[HSE06] Y3O3BrCl2 (space group Cmme): computed energy gap = 6.08 eV
[HSE06] LuOCl (space group #59): computed energy gap = 6.65 eV
[r2SCAN] Mn4Ir7Ge6 (space group #229): computed energy gap = 0.00 eV
[r2SCAN0] TlY2F7 (space group #65): computed energy gap = 7.58 eV
[HSE06] SrAlSiN3 (space group P21): computed energy gap = 4.61 eV
[r2SCAN+U+rVV10] VBr3 (space group #193): computed energy gap = 1.29 eV
[r2SCAN] YbLu2F8 (space group Cm): computed energy gap = 0.60 eV
[r2SCAN] LaNb2VO6 (space group #1): computed energy gap = 1.28 eV
[PBE] BaMg2P2 (space group #164): computed energy gap = 1.20 eV
[HSE06] LiNO3 (space group #167): computed energy gap = 5.25 eV
[DD-r2SCANH with spin-orbit coupling] PbPdF4 (space group #140): computed energy gap = 4.26 eV
[r2SCAN+U] CrWCl6F (space group #131): computed energy gap = 0.75 eV
[HSE06] RhVO4 (space group #13): computed energy gap = 1.11 eV
[r2SCAN0] Ga2(BO3)F3 (space group #155): computed energy gap = 7.95 eV
[r2SCAN] Na2MgC4 (space group #122): computed energy gap = 4.47 eV
[r2SCAN] GdIr6B3 (space group Pm): computed energy gap = 0.00 eV
[PBE] TbSF (space group #194) (remark: 4f levels left out): computed energy gap = 2.12 eV
[PBE] CsNdZnSe3 (space group Cmcm) (remark: 4f levels left out): computed energy gap = 1.98 eV
[r2SCAN] Ti2CoNi (space group P4/mmm): computed energy gap = 0.00 eV
[HSE06] LiCdBr3 (space group P3m1): computed energy gap = 3.74 eV
[r2SCAN] wurtzite GaP (space group #186): computed energy gap = 1.74 eV; vs measured: GaP (P63mc): band gap = 2.19 eV (nanostructure, film, 10 K, photoluminescence excitation)
[r2SCANh] layered LiVO2 (space group #166): computed energy gap = 1.70 eV
[HSE06] SeOBr2 (space group #8): computed energy gap = 3.17 eV
[r2SCAN+rVV10] anti-CdCl2-type Cs2O: computed energy gap = 1.57 eV; vs measured: band gap = 2.0 eV
[PBE] Na4O(O2) (space group #12): computed energy gap = 2.27 eV
[HSE06] Cu3AlS4 (space group P-43m): computed energy gap = 0.00 eV
[HSE06] Li2TiS3 (space group #12): computed energy gap = 1.59 eV
[HSE06] PbHg2Cl6 (space group #162): computed energy gap = 3.29 eV
[r2SCAN] CuFeCr4Se8 (space group #216): computed energy gap = 0.10 eV
[HSE06] Bi2TeSe2 (space group Pnma): computed energy gap = 1.26 eV; vs measured: Bi2TeSe2 (alloy, R-3m): band gap = 0.25 eV (ARPES at 10-80 K)
[HSE06] TmBS3 (space group #176) (remark: 4f levels left out): computed energy gap = 3.05 eV
[r2SCAN+rVV10] KNaCl2 (space group #141): computed energy gap = 5.72 eV